crystal & symmetry & case & theory & remark & result & experiment \\
\hline
triclinic C₁₄H₁₂N₂O₄ & P-1, no. 2 & - & vdW-DF3-opt1 & - & calculated VBM–CBM gap 2.90 eV & - \\
orthorhombic Zr₂NiRu & Pmc2₁, no. 26 & - & DFT-r2SCAN & - & near-Fermi-level density of states (DOS, window half-width ≈ 0.2 eV) 0.522 states/eV per atom & - \\
monoclinic HfZrGe₂O₈ & Pm, no. 6 & - & DFT-r2SCAN & doubtful & effective mass of electrons 0.83 m_e & - \\
rhombohedral Cd₅Mg₂Te₇ & R3m, no. 160 & - & DFT-PBEsol & - & atomic volume 34.1 A^3/atom & - \\
monoclinic Te₂PtS₆ & C2/m, no. 12 & +1.5% [010] uniaxial strain, lateral dimensions fixed & r2SCAN+rVV10 & - & calculated VBM–CBM gap 0.85 eV & - \\
hexagonal VGe₂ & P6₂22, no. 180 & (0001) biaxial strain, ε = -2% & DFT-PBEsol & doubtful: the average over energy may be far from the value at the Fermi level itself, and can even change the other way & near-Fermi-level density of states (DOS, window half-width ≈ 0.2 eV) 0.652 states/eV per atom & - \\
rhombohedral Zn₃InAlSe₆ & R3, no. 146 & (0001) biaxial strain, ε = +3% & DFT-HSE06 & - & optical absorption threshold at 10 per micron 3.586 eV; reflectance at 589 nm 19.18 %; real refractive index (589 nm) 2.558; optical extinction coefficient at a wavelength of 589 nm 0.003; real refractive index (193 nm) 2.296; optical extinction coefficient at a wavelength of 193 nm 1.527 & - \\
tetragonal AgCu₂ZrSe₄ & I-42m, no. 121 & - & DFT-PBEsol & - & formation energy from the elements -0.42 eV per atom & - \\
orthorhombic HfTi₂Cu₄Si₄ & Imm2, no. 44 & - & BEEF-vdW & - & near-Fermi-level density of states (DOS, window half-width ≈ 0.4 eV) 0.520 states/eV per atom & - \\
MgMnSe2 & P-4m2 & -1% biaxial strain in the (001) plane & DFT-PBEsol & - & mean in-plane stress (negative in compression) -0.435 GPa & - \\
trigonal BaRh₂O₆ & P-31m, no. 162 & - & TM & doubtful: the average over energy may be far from the value at the Fermi level itself, and can even change the other way & near-Fermi-level density of states (DOS, window half-width ≈ 0.2 eV) 0.548 states/eV per atom & - \\
rhombohedral Sr₃Bi₂O₈ & R-3m, no. 166 & - & DFT-r2SCAN & - & hole effective mass mh* harmonically averaged over directions 0.931 m_e & - \\
CoIr3Ga4 & Im-3m & - & PET-OMat-S (machine-learned potential) & - & formation energy from the elements -0.34 eV per atom & - \\
orthorhombic SnSSe & Ima2, no. 46 & - & r2SCAN+D3(BJ) & - & calculated VBM–CBM gap 2.06 eV & SnSSe (alloy, P-3m1): band gap = 1.59 eV (nanostructure, diffuse reflectance) \\
tetragonal Sc₃Cu₂Cd & P4/mmm, no. 123 & - & DFT-PBEsol & - & near-Fermi-level density of states (DOS, window half-width ≈ 0.2 eV) 0.748 states/eV per atom; G_Hill 40.20 GPa; VRH-averaged elastic modulus E 104.7 GPa; C11 126.9 GPa; C12 67.02 GPa; C13 73.43 GPa & - \\
tetragonal CHN & - & at 1 gigapascals & rVV10 & doubtful: two programs disagree under rVV10 & effective mass of electrons 0.99 m_e & - \\